Calculated properties

With r²SCAN+rVV10, we obtain for C10H9NO3S (space group P-1, No. 2) a formation energy relative to the convex hull of 278 meV per atom, a cohesion energy of 4.97 eV/atom and a theoretical density of 1.54 g cm⁻³.

With r²SCAN + spin-orbit coupling, we obtain for C17H11Cl2N3Zn (space group P-1, No. 2) a r2SCAN gap with SOC of 1.73 eV.

With r²SCAN+rVV10 shifted to the HSE06 gap, we obtain for Tl3Np3ZrS8 (space group R-3m, No. 166) an ordinary refractive index at 589 nm of 3.36 and an index of refraction for c-polarized light (589 nm) of 2.84.

With r²SCAN+rVV10, we obtain for NaTlAl2Cl8 (space group R-3) an electron effective mass of 2.10 m0.

With r2SCAN, we obtain for LaNiPdSnSb (space group P4/nmm, No. 129) a free-carrier plasma energy without interband screening of 4.39 eV, a lowest principal unscreened plasma frequency of 3.85 eV, a position of the lowest plasmon resonance of 14.30 eV, an opaque-surface solar absorptance α_sol of 47 %, a VLT (10 nm film) of 34 % and a hyperbolic bandwidth of 0.00 eV.

With r²SCAN+rVV10, we obtain for ordered BiSb0.5As0.5 (space group R3m, No. 160) a volume-normalised absorption cross-section of a small spherical particle in water over 400–700 nm of 6.8 μm²/μm³ and a volume-normalised absorption cross-section of a small spherical particle in water over 700–1350 nm of 2.7 μm²/μm³.

With r2SCAN, we obtain for Mg2Pd6BAs (space group P-1, No. 2) a mean Bader charge on magnesium atoms of 1.60 e, a mean Bader charge on palladium atoms of -0.54 e, a mean Bader charge on boron atoms of 0.27 e and a mean Bader charge on arsenic atoms of -0.24 e.

With r²SCAN+rVV10, we obtain for Ba3Mg2Bi4 (space group C2/m, No. 12) a 44 component of the elastic stiffness tensor in Voigt notation of 24.9 GPa, a 55 component of the elastic stiffness tensor in Voigt notation of 22.1 GPa, a 66 component of the elastic stiffness tensor in Voigt notation of 18.0 GPa, a 15 component of the elastic stiffness tensor in Voigt notation of 4.4 GPa, a 25 component of the elastic stiffness tensor in Voigt notation of -1.9 GPa and a 35 component of the elastic stiffness tensor in Voigt notation of 2.8 GPa.

Calculations on BaScCr2O8 (space group P-3m1, No. 164) with r²SCAN+U yield a CIELAB lightness of 44, a CIE 1976 a* coordinate of 2, a CIE 1976 b* coordinate of -8 and a chroma C* of 8.

Calculations on TlSbSe2 (space group P2_1/m, No. 11) with r²SCAN+rVV10 yield an effective mass of electrons along the crystallographic b axis of 0.13 m0, a me* (4° from [100]) of 0.14 m0 and a conduction-band effective mass at 4° from the normal to the (001) plane of 0.62 m0.

Calculations on SnTa2O6 (space group C2/c, No. 15) with r2SCAN yield a 46 component of the elastic stiffness tensor in Voigt notation of 11.8 GPa.

Experiment gives ZrTiO4 (alloy, Pbcn) a Young's modulus of 161 GPa (impulse excitation on ceramics of several porosities). Experiment gives ZrTiO4 (columbite-type (alpha-PbO2), disordered cations, Pbcn) a bulk modulus of 144 GPa (ceramic, 300 K, high-pressure x-ray diffraction). Experiment gives ZrTiO4 (orthorhombic, Pbcn) a density of 5.15 g/cm³ (theoretical density from unit cell). Calculations on ZrTiO4 (space group C2/m) with r2SCAN yield a G of 49.8 GPa, a Young modulus of 136 GPa, a Poisson ratio of 0.37, a theoretical density of 4.22 g cm⁻³, an incompressibility K of 174 GPa and a universal anisotropy index (5G_V/GR + KV/KR − 6) of 1.2.